First-principles data

compound & symmetry & case & theory & remark & volume [Å³/atom] & measured \\
\hline
HgSSeZn & #156 & biaxial ε∥ = +2%, (0001) plane & PET-MAD-S 1.6+D3(BJ) (machine-learned potential) & - & 24.5 & - \\
NbGe2 & I4/mmm & - & PET-OMat-S (machine-learned potential) & - & 16.7 & - \\
CHf₂O & #141 & - & LAK & - & 12.4 & - \\
Cu₇Pd & #225 & - & DFT-PBEsol & - & 11.8 & - \\
ordered Rb₀.₅Li₀.₅O₃ & #12 & - & MACE-MPA-0 (machine-learned potential) & doubtful: it relaxed to a cell whose proportions differ from the given one's by over 8% & 16.0 & - \\
Cd2HfO4 & C2/m & +1.5% biaxial strain in the (001) plane & PET-MAD-S 1.6 (machine-learned potential) & - & 13.7 & - \\
gamma-GeMg₂O₄ & - & uniaxial [001] strain of +3.6% & DFT-r2SCAN & - & 10.2 & unstrained GeMg2O4 (Fd-3m): volume = 10.01 Å³/atom (diffraction) \\
In₂N₄ScY & #12 & - & DFT-r2SCAN & - & 12.9 & - \\
FeGe₃Rh₄ & #123 & - & PET-OMat-S (machine-learned potential) & - & 14.2 & - \\
Ba₂S₂SrTe & #8 & - & DFT-HSE06 & - & 34.5 & - \\
In₂O₄Sr & #5 & - & MACE-MPA-0 (machine-learned potential) & - & 16.0 & In2O4Sr (Pnma): volume = 13.10 Å³/atom (diffraction) \\
ordered Hf₀.₅Zr₀.₅O₂ & #119 & at p = 5 GPa & DFT-PBEsol & - & 13.6 & - \\
Cd₃Ga₂ & #164 & - & MS-B86bl & - & 22.5 & - \\
Hf₂Si₆W & #21 & - & rMS-RPBEl & - & 15.0 & - \\
Mg₃S₂Se & #63 & - & DFT-r2SCAN & - & 18.6 & - \\
4H-SiC & P63mc & at 10 GPa & MEAM (force field) & - & 9.9 & SiC (R3m) at ambient pressure: volume = 10.34 Å³/atom (diffraction) \\